Simulation summary

Crystal; Symmetry; System; experiment; Method; Computed VBM–CBM gap [eV]
V3Ru3Ga2; R3m, rhombohedral; -; -; HSE06; 0.00
V2CSb; P6_3/mmc, hexagonal; (0001)-plane biaxial strain: +3%; -; PBEsol+DMFT; 0.00
La2InO2; I4/mmm; -1.6% biaxial strain in the (001) plane; -; HSE06; 0.00
ordered BaSn0.75Ge2.25; Cm, monoclinic; under uniaxial strain of +0.8% in the [001] direction; -; HSE03; 0.00
Ta2HfGe3C6; P3m1, trigonal; -; -; SCAN; 0.00
HfNbS4; P-3m1, trigonal; uniaxial [1-100] strain of +2.4%, laterally clamped; -; HSE06; 0.00
C2H6Cl5TaTe; Cmc2_1, orthorhombic; at p = 4 GPa; -; RS-DDH; 3.14
orpiment (arsenic(III) sulfide); P2_1/c, monoclinic; under uniaxial strain of -1.2% in the [001] direction; unstrained As2S3 (monoclinic, P21/c): band gap = 2.5 eV; evGW0@r2SCAN; 2.88
Cu3Au-type PdCu3; -; under uniaxial strain of +0.75% in the [110] direction; unstrained PdCu3 (Fm-3m): band gap = 0 eV (a metal, no gap); PBEsol; 0.00
Ba3SnO5; P-43m, cubic; -; -; PBEsol+U; 1.36
Sc2Ti3N4; P-3m1; +1% biaxial strain in the (0001) plane; -; PBEsol; 0.00
TiCr2AlC2; P63/mmc; -1% uniaxial strain along [0001]; -; r2SCAN; 0.00
Ti2FeIr2CuGa2; I222, orthorhombic; -; -; optPBE-vdW; 0.00
Sc2Co4SnGe; P4/nmm, tetragonal; -; -; HISS; 0.00
Au2B2S2TeSe; C2; -; -; r2SCAN+SOC; 0.51
M-type lutetium tantalate; -; (100)-plane biaxial strain: -1%; -; HSE06; 5.65
Hf2BiN; R3m, rhombohedral; -; -; LAK; 0.00
B2 quicklime; -; at p = 2 GPa; CaO (Fm-3m) at ambient pressure: band gap = 7.0 eV; rSCAN; 3.34
Hg2CdTe3; I4/mmm; on the lattice of Hg2ZnTe3; -; HSEsol; 0.00
Rb2KCu3Bi2; R-3m, rhombohedral; -; -; HSE06; 1.59
Cd5Mg2Te7; R3m; -2.4% uniaxial strain along [0001]; -; M05-2X; 4.04
K3Ca2F7; I4/mmm, tetragonal; -; -; evGW@r2SCAN; 11.08
ZnPd2In; P4/mmm, tetragonal; -; -; r2SCAN; 0.00
Pb4CdS2Se3; R-3m, rhombohedral; -; -; AM05+U; 0.38